| Formula | Space group | System | Functional | Remark | Result | lab value |
|---|---|---|---|---|---|---|
| triclinic LiAlSi3O8 | P1 | - | r2SCAN | - | atomic volume 14.3 Å³ per atom | - |
| cubic NaCo5O8 | F-43m | - | PBE | - | E_f -1.08 eV per atom | - |
| tetragonal MgZr | P4/nmm | - | r2SCAN | - | magnetic moment 0.00 Bohr magnetons per atom | - |
| orthorhombic magnesium thioaluminate | Pmn21 | - | r2SCAN+rVV10 | - | E_f -1.38 eV per atom | - |
| SrBr | Fm-3m | - | PBE | - | atomic volume 33.6 Å³ per atom | - |
| Mn2ScO4F | R-3m | - | r2SCAN+U | - | atomic volume 11.6 Å³ per atom | - |
| trigonal Rb2Sr2Ir2O9 | P-3m1 | - | r2SCAN | - | atomic volume 14.5 Å³ per atom | - |
| monoclinic Li4Ag2In | C2/m | - | r2SCAN+rVV10 | - | atomic volume 16.7 Å³ per atom | - |
| K2MgH4 | I4/mmm | - | HSE06 | - | computed electronic band gap 2.31 eV | - |
| monoclinic CoOsS4 | P21/c | - | r2SCAN | - | magnetic moment 0.17 Bohr magnetons per atom | - |
| CoPd | Pnma | - | PBE | - | atomic volume 13.3 Å³ per atom | - |
| rhombohedral lutetium oxyiodide | R-3m | - | r2SCAN+rVV10 | - | E_f -2.89 eV per atom | - |
| monoclinic Ba5Cd2Sb4O2 | C2/m | - | r2SCAN | - | magnetic moment 0.00 Bohr magnetons per atom | - |
| tetragonal Ca2MgFeSn2 | P4/nmm | - | r2SCAN | - | magnetic moment 0.00 Bohr magnetons per atom | - |
| cubic Ba2TiMoO6 | Fm-3m | - | r2SCAN | - | atomic volume 13.0 Å³ per atom | - |
| orthorhombic Mn5WO12 | Cmmm | - | r2SCAN | - | largest atomic magnetic moment 3.01 μB; magnetization 0.00 T; abs(P(EF)) 0.0 %; energy of the lowest non-ferromagnetic order relative to the ferromagnetic state -19 meV per magnetic atom | - |
| tetragonal Mn2Zr6N7 | P4/mmm | - | r2SCAN | - | ρ 6.76 g/cm^3; cohesive energy (E_coh) 6.50 eV per atom; DOS at the Fermi level 0.31 per eV per atom | - |
| tetragonal ordered Rb0.5K0.5MgF3 | P4/mmm | - | PBE0 | - | E_f -3.41 eV per atom | - |
| orthorhombic La2FeO2S2 | Pccm | - | r2SCAN | - | atomic volume 19.6 Å³ per atom | - |
| rhombohedral CaBi2Se4 | R-3m | - | rev-vdW-DF2 | - | magnetic moment 0.00 Bohr magnetons per atom | - |
| hexagonal copper(I) selenocyanate | P63mc | - | HSE06 | - | computed electronic band gap 3.12 eV | - |
| orthorhombic Zr2MnFe3 | Pmna | - | r2SCAN | - | largest atomic magnetic moment 2.87 μB; magnetization 0.91 T; abs(P(EF)) 14 %; energy of the lowest non-ferromagnetic order relative to the ferromagnetic state 56 meV per magnetic atom | - |
| FeRhO3 | P63/mmc | - | PBE+U | - | E_f -1.31 eV per atom | - |
| Zn2Pt3O8 | C2/m | no spin | r2SCAN | - | computed electronic band gap 1.50 eV | - |
| cubic Na2MnFeH6 | Fm-3m | - | PBE | - | largest atomic magnetic moment 3.32 μB; magnetization 0.67 T; energy of the lowest non-ferromagnetic order relative to the ferromagnetic state 15 meV per magnetic atom | - |
| cubic ordered Hf0.5Zr0.5Zn | Fm-3m | - | r2SCAN | - | E_f -0.28 eV per atom | - |
| cubic AcRhTe | F-43m | - | r2SCAN | the crystal is unstable | ΔE for Te(s) release 0.31 eV per atom | - |
| Nb2Si | I4/mcm | (110) surface | r2SCAN | - | specific surface energy 2.78 J/m^2 | - |
| hexagonal Be3BN3 | P63 | - | HSE06 | - | computed electronic band gap 5.22 eV | - |
| tetragonal SrBiS2F | P4/nmm | - | HSE06 | - | computed direct gap Eg^dir 1.22 eV | optical gap 1.07 eV (at an unstated temperature, by optical absorption, on a powder) |
| Y4Ag4O9 | R3m | - | r2SCAN, from the elastic constants | - | polycrystalline longitudinal sound velocity 5.04 km/s; polycrystalline shear wave velocity vs 2.45 km/s; Debye temperature (TD) derived from the elastic tensor 319 K | - |
| orthorhombic barium oxide | Cmcm | - | r2SCANh | - | computed electronic band gap 3.74 eV | BaO (phase not stated): band gap 3.98 eV (2 K, direct, at X) |